Formula & Space group & System & Functional & Atomic volume [A^3/atom] & experimental value \\
\hline
YGa₂ & #191 & - & DFT-PBE & 21 & volume = 21.10 Å³/atom (diffraction) \\
CuAu-ordered In₀.₅Ga₀.₅Sb & - & +2% biaxial strain in the (001) plane & DFT-r2SCAN & 33 & - \\
ordered Sc₀.₅In₀.₅N & #166 & - & DFT-PBEsol & 12 & - \\
ordered W₀.₅Mo₀.₅S₂ & #8 & -1.2% biaxial strain in the (100) plane & r²SCAN+D3(BJ) & 18 & - \\
VTa₂NbC₄ & #25 & -0.75% uniaxial strain along [100] & DFT-r2SCAN & 11 & - \\
Cr₃SiP & #113 & - & DFT-PBEsol & 13 & - \\
SnGeSTe & R3m & - & r²SCAN+rVV10 & 26 & - \\
ordered Ge₀.₅Si₀.₅O₂ & #65 & +1.5% biaxial strain in the (001) plane & DFT-PBEsol & 9 & - \\
La₂FeAlO₆ & #123 & at 4.5 GPa & MACE-MPA-0 (machine-learned potential) & 11 & - \\
GaAs & P63/mmc & at 8 GPa & DFT-PBEsol & 17 & GaAs (F-43m) at ambient pressure: volume = 22.59 Å³/atom (diffraction) \\
GeSb2S4 & R3m & - & DFT (LDA) & 22 & - \\
Li2CdSi & P-6m2 & - & DFT-PBEsol & 18 & - \\